[AM05+U] Er-Ga compound ErGa₃ in Pm3̄m: average volume per atom = 18.1 Å³ per atom; vs experiment: volume 18.67 Å³/atom (diffraction)
[MACE-MPA-0 (machine-learned potential)] Ti-Ni-Al compound Ti₂NiAl₅ in P2, under 8 GPa: average volume per atom = 14.5 Å³ per atom
[SevenNet-0+D3(BJ) (machine-learned potential)] CdHgTe₂ (cadmium mercury telluride) in P4̄m2: average volume per atom = 35.0 Å³ per atom
[SevenNet-l3i5 (machine-learned potential)] MnPt₂CoB₂ (manganese platinum cobalt boride) in Cm: average volume per atom = 11.0 Å³ per atom
[PBEsol] V-W compound VW₃ in Cmmm, +2.4% isotropic strain within the (010) plane: average volume per atom = 15.4 Å³ per atom
[PET-OMat-S (machine-learned potential)] ZnSnP₂ (zinc tin phosphide) in P4̄m2: average volume per atom = 23.2 Å³ per atom
[PBE] InGa2Al3P6 in P31m: average volume per atom = 21.8 Å³ per atom
[PBEsol] In2O3 in R-3m: average volume per atom = 27.8 Å³ per atom; vs experiment: In2O3 (R-3c): volume 12.61 Å³/atom (diffraction)
[PET-OMAD-S (machine-learned potential)] Y2In3BN6 in Pmm2, at 4 GPa: average volume per atom = 12.3 Å³ per atom
[GFN1-xTB (tight binding)] Pt in Fm-3m: average volume per atom = 17.3 Å³ per atom; vs experiment: volume 15.08 Å³/atom (diffraction)
[PET-OMat-S (machine-learned potential)] MoCo₃GeSi₃ in R3, under 4 GPa: average volume per atom = 12.2 Å³ per atom
[r²SCAN] MgB2H8 in P42nm, +0.5% biaxial strain in the (100) plane: average volume per atom = 8.5 Å³ per atom